First-principles data

Within HSE06+D3(BJ), a 2D slab of Mg<sub>2</sub>VBr<sub>6</sub> in #12 (2 layers) is found to have a maximum local spin moment of 2.679 μB.
Si substituting for As in Cs2Sr2PAs in P4mm (25% Si) was studied in optB86b-vdW (remark: doubtful: differences from other cells or methods may come from unequal k-meshes, smearings or other settings), where its maximum local spin moment equals 0.170 μB.
As<sub>O</sub> (site 2 of 3) in CaTi2O4-type triiron tetraoxide (1 in 24) was studied in PBEsol, where its maximum local spin moment equals 3.554 μB.
Within LDA, a 2D slab of MgMn<sub>2</sub>Cl<sub>6</sub> in #12 (1 layer) (remark: not the ground state) is found to have a maximum local spin moment of 4.781 μB.
Within r2SCAN, NaCuF<sub>3</sub> (sodium trifluorocuprate) in #62 is found to have a maximum local spin moment of 0.786 μB.
In the lab, NaMnGe2O6 (C2/c) shows an ordered moment of 1.92 μB (for Mn, 3 K, neutron powder diffraction). pyroxene NaMnGe<sub>2</sub>O<sub>6</sub> was studied in BLYP, where its maximum local spin moment equals 3.605 μB.
Within CAM-B3LYP, Mg<sub>2</sub>Mn<sub>2</sub>Te<sub>3</sub>Se in #42 (remark: not the ground state) is found to have a maximum local spin moment of 4.480 μB.
Within HSE06, CdMn<sub>2</sub>Br<sub>6</sub> in #12 is found to have a maximum local spin moment of 4.569 μB.